Calculated properties

BaCu2GeS3Se [P1] was studied in DFT-HSE06, where its calculated minimum vertical band gap equals 1.892 eV. Li2InGaSe4 [I-4] (+3% uniaxial strain along [001]) was studied in DD-r²SCANH, where its calculated minimum vertical band gap equals 3.400 eV. Y2LuAlO6 [R-3] (lattice parameters set to La2LuAlO6 values) was studied in DFT-PBEsol, where its calculated minimum vertical band gap equals 4.025 eV. Within rMGGAC, Na2AgCl3 [Immm] is found to have a calculated minimum vertical band gap of 3.910 eV. Within AK13, CsAgHfF6 [P312] (+6.75% shear deformation between [1-100] and [11-20]) is found to have a calculated minimum vertical band gap of 5.574 eV. Within GW (G₀W₀@r²SCAN), Ba2AuO2F [R-3m] (on the lattice of Ba2AgO2F) is found to have a calculated minimum vertical band gap of 3.877 eV. Within PBEsol+D3, In2S3 [Imm2] (+1% uniaxial strain along [100]) is found to have a calculated minimum vertical band gap of 0.749 eV. Experiment gives unstrained In2S3 (β, I41/amd) a smallest direct gap of 2.03 eV (300 K, optical). Within DFT-HSE06, Mg3N2 [R-3c] (+1% uniaxial strain along [0001]) is found to have a calculated minimum vertical band gap of 2.296 eV. Experiment gives unstrained Mg3N2 (Ia-3) a band gap of 2.8 eV. Ag2LiGaF6 [Fm-3m] (on the lattice of K2LiGaF6) was studied in DFT (LDA), where its calculated minimum vertical band gap equals 2.151 eV. Within HSE06+D3, CaAl2S4 [R-3m] (+1.5% shear deformation between [1-100] and [0001]) is found to have a calculated minimum vertical band gap of 2.783 eV, a strain energy of 0.157 meV/atom and a stress in shear of 0.153 GPa. In experiments on CaAl2S4 (Fddd), the optical gap is 4.83 eV (at 13 K, by optical absorption, on a single crystal). Within HSEsol, cotunnite HfO2 [Pnma] (-3% uniaxial strain along [010], other dimensions held) is found to have a calculated minimum vertical band gap of 4.586 eV. Measurements on unstrained HfO2 (monoclinic, P21/c) find a smallest direct gap of 5.61 eV (powder, 300 K, diffuse reflectance). ordered Sc2S2Te0.5Se0.5 [Imm2] was studied in HISS, where its calculated minimum vertical band gap equals 2.840 eV. Within PBEsol+D3(BJ), KHI2 [I4/mcm] ((001) biaxial strain, ε = -1.5%) is found to have a calculated minimum vertical band gap of 3.808 eV. SnBiF5 [C2/c] was studied in TASK, where its calculated minimum vertical band gap equals 4.543 eV. Within DFT (LDA), Bi3SbS4Br4 [P1] (+2.4% biaxial strain in (100), no Poisson relaxation) is found to have a calculated minimum vertical band gap of 1.580 eV. Within DFT-HSE06, scheelite-type ScVO4 [I4_1/a] ((110) biaxial strain, ε = -2%) is found to have a calculated minimum vertical band gap of 3.671 eV. Experimentally, unstrained ScVO4 (I41/amd) has an optical gap of 3.49 eV (77 K, lowest band of the luminescence excitation spectrum).